Computed values

[PET-OMat-S (machine-learned potential)] diamond (C), +1% isotropic strain within the (111) plane: wavenumber of the lowest-lying optical phonon at the Brillouin zone centre (negative if imaginary) = 1217 cm-1
[DFT-PBEsol] MgSiAs2 in I-42d, on the lattice of MgSiP2 (remark: doubtful): average high-frequency dielectric constant = 9.880, directionally averaged long-wavelength refractive index = 3.143
[DFT-PBEsol] WS3 in P4/nmm, No. 129: mean atomic volume = 29.0 Å^3/atom
[DFT-PBEsol] BaSrHfPbO6 in F-43m, No. 216: calculated VBM–CBM gap = 2.47 eV
[MACE-MPA-0 (machine-learned potential)] GeSc2Te4 in I-4m2, No. 119: mean atomic volume = 29.6 Å^3/atom
[PBE+U] TmMn4Cu3O12 in Im-3, No. 204: lattice parameter along the a axis = 7.400 angstrom
[PW91] V3Te4 in C2/m, No. 12: density of electronic states g(E) within roughly 0.2 eV on either side of the Fermi level = 0.716 states/eV per atom, spin polarization around the Fermi energy = 15.59 %, highest spin moment of any atom = 1.633 μ_B
[PET-OMat-S (machine-learned potential)] InB4N4P in R3m, No. 160: C44 = 4.96 GPa
[DFT-PBEsol] MnSnO3 in R3c (remark: doubtful): density of electronic states g(E) within roughly 0.2 eV on either side of the Fermi level = 0.085 states/eV per atom
[HSE06+D3(BJ)-ATM] LaAsO4 in I41/amd, No. 141, pressurized to 12 GPa: calculated lowest direct band-gap energy E_dir = 6.495 eV
[DFT-PBEsol] Ta2Nb2CrN5 in C2/m: mean atomic volume = 10.2 Å^3/atom
[DFT-PBE] Sn2GeSiO8 in P2/m, No. 10, -1% isotropic strain within the (001) plane: calculated VBM–CBM gap = 1.66 eV
[DFT-PBE] InGa2PSb2 in Imm2: mean atomic volume = 29.0 Å^3/atom
[PET-OMat-S (machine-learned potential)] KSnAs in P63mc, No. 186: formation energy from the elements = -0.40 eV per atom
[hybrid DFT (HSE06)] Ge7Si in Pmm2, No. 25, (100) biaxial strain, ε_∥ = +3%, ε_⊥ = 0: calculated lowest direct band-gap energy E_dir = 0.334 eV
[DFT-PBEsol] high cristobalite (SiO2), uniaxial strain ∥ [001]: +2.4%: calculated VBM–CBM gap = 5.42 eV; vs expt.: SiO2 (P3221): optical gap 8.5 eV (the onset of absorption, not the exciton's peak, at 80 K, by optical absorption, on a single crystal)
[rigid-ion Morse (force field)] Ba2SrTi3O9 in Cmmm, No. 65, -1% isotropic strain within the (001) plane: elastic strain energy = 1.801 meV per atom, avg. in-plane stress (+ = tension) = -2.329 GPa
[MACE-MPA-0 (machine-learned potential)] Na3SbO3 in I-43m, No. 217, pressurized to 6 GPa: mean atomic volume = 14.2 Å^3/atom
[MACE-MPA-0 (machine-learned potential)] PdAu6BiIn2 in P3m1, No. 156: mean atomic volume = 22.0 Å^3/atom
[MACE-MPA-0 (machine-learned potential)] HfZrTi2N4 in Cccm, No. 66: K_0 = 256 GPa
[DFT-PBEsol] TaNbO5 in Pm, No. 6, -2% isotropic strain within the (001) plane: elastic strain energy = 13.96 meV per atom, avg. in-plane stress (+ = tension) = -7.104 GPa
[DFT-PBE] SnO2 in P3221, No. 154, pressurized to 16 GPa (remark: doubtful: the gap is so narrow that the bands may be crossed or inverted): calculated VBM–CBM gap = 0.11 eV; vs expt.: SnO2 (rutile, P42/mnm) at ambient pressure: band gap 3.5 eV
[DFT-PBEsol] Cu2TlSe2O10 in C2/m, No. 12, +3% isotropic strain within the (001) plane: lattice parameter along the a axis = 9.741 angstrom, lattice parameter b = 6.254 angstrom, density = 4.715 g/cm³, average nearest-neighbour interatomic distance = 1.774 angstrom, shortest O nearest-neighbour distance = 1.623 angstrom, distance from O to its farthest first-shell neighbor = 1.874 angstrom
[DFT (r2SCAN)] SnGe3Si12 in R3m, No. 160, -1.5% isotropic strain within the (0001) plane: mean atomic volume = 20.9 Å^3/atom
[DFT (LDA)] Al5PAs4 in R3m, No. 160: harmonic mean of the directional hole effective masses = 0.256 mₑ
[PET-OMat-S (machine-learned potential)] WMoN2 in Pmm2, -1% uniaxial strain along [100]: mean atomic volume = 10.2 Å^3/atom
[GFN1-xTB (tight binding)] Si4CGe3 in Pm, No. 6, uniaxial strain ∥ [001]: +1.2%: elastic strain energy = 1.382 meV per atom, uniaxial stress (+ tensile, − compressive) = 1.830 GPa
[DFT-PBEsol] TaZrTi2Si4 in Pmmm, No. 47: formation energy from the elements = -0.51 eV per atom
[DFT-PBE] EuZnS2 in R-3m, No. 166 (remark: doubtful): density of electronic states g(E) within roughly 0.2 eV on either side of the Fermi level = 0.336 states/eV per atom, spin polarization around the Fermi energy = 95.06 %
[DFT-PBE] NiSBr, two-dimensional crystal: density of electronic states g(E) within roughly 0.2 eV on either side of the Fermi level = 0.607 states/eV per atom
[DFT-PBE] CsYCdSe3 in Cmcm, No. 63, -1% isotropic strain within the (010) plane: elastic strain energy = 1.537 meV per atom, avg. in-plane stress (+ = tension) = -0.684 GPa
[bond-order (force field)] CdZnTe2 in R3m, No. 160: K_0 = 45 GPa